Calculated properties

Within AM05, PdNi2 (Immm) (+1.5% uniaxial strain along [001], other dimensions held) is found to have a net magnetization of 0.58 μB/atom. Within PBE+U, Ca2FeP2O8 (C2/m) is found to have a net magnetization of 0.00 μB/atom. 2H-VSe2 (P63/mmc) was studied in r2SCAN+rVV10, where its net magnetization equals 0.33 μB/atom. Within PBE, Li2NiCo3O8 (R3m) (at p = 6 GPa) is found to have a net magnetization of 0.07 μB/atom. As measured, PtFe (P4/mmm) has a saturation moment per atom of 1.7 μB (magnetization). PtFe (I41/amd) was studied in r2SCAN, where its net magnetization equals 1.76 μB/atom. Within PBE+U, Rb2CaV4O12 (I-4) is found to have a net magnetization of 0.00 μB/atom. NdAuCd (P63/mmc) was studied in PBEsol, where its net magnetization equals 1.20 μB/atom. Within PBEsol+U, CoHg3O4 (Cm) is found to have a net magnetization of 0.00 μB/atom. V2TaNbO8 (C2/m) was studied in PBEsol, where its net magnetization equals 0.30 μB/atom. FeB2N3 (R32) (-2.4% equibiaxial strain in (0001)) was studied in r2SCAN, where its net magnetization equals 0.17 μB/atom. Within PBEsol, IrNi (P4/mmm) (on the lattice of CoNi) is found to have a net magnetization of 0.00 μB/atom. Nb3TiO8 (C2/m) was studied in rSCAN (remark: doubtful), where its net magnetization equals 0.17 μB/atom. VWO5 (Pmn21) was studied in HSE03, where its net magnetization equals 0.14 μB/atom. MgCu2O4 (Fd-3m) was studied in LDA, where its net magnetization equals 0.00 μB/atom. Within HSE03, Au2CdMnCl6 (R3) is found to have a net magnetization of 0.50 μB/atom. When Ni0.75Pt0.25 (alloy) at ambient pressure is measured, the saturation moment per atom is 0.44 μB. Within PBE, PtNi3 (P2/m) (at p = 8 GPa) is found to have a net magnetization of 0.50 μB/atom. As measured, CoFe (Pm-3m) has a saturation moment per atom of 2.42 μB (ordered alloy). Within PBEsol, α′-CoFe is found to have a net magnetization of 2.25 μB/atom. ReSeTe (P-6m2) was studied in PBE+D3(BJ), where its net magnetization equals 0.10 μB/atom. BaCuCoAs2 (I-4m2) (under biaxial strain of -3% in the (001) plane, other dimensions fixed) was studied in PBE, where its net magnetization equals 0.16 μB/atom. Mn2NiAgSb2 (R3m) was studied in RPBE, where its net magnetization equals 1.48 μB/atom. Within PBE, NaFeAs (P4/nmm) is found to have a net magnetization of 0.00 μB/atom. Within r2SCAN, stannite Cu2MnSnSe4 is found to have a net magnetization of 0.61 μB/atom. Within HSE06, HfMo2TiO8 (P2/m) (+1.5% strain applied along the [001] axis) is found to have a net magnetization of 0.33 μB/atom. Fe2Co3PtNi6 (Pm) (+1% biaxial strain in the (010) plane) was studied in optB88-vdW, where its net magnetization equals 1.18 μB/atom.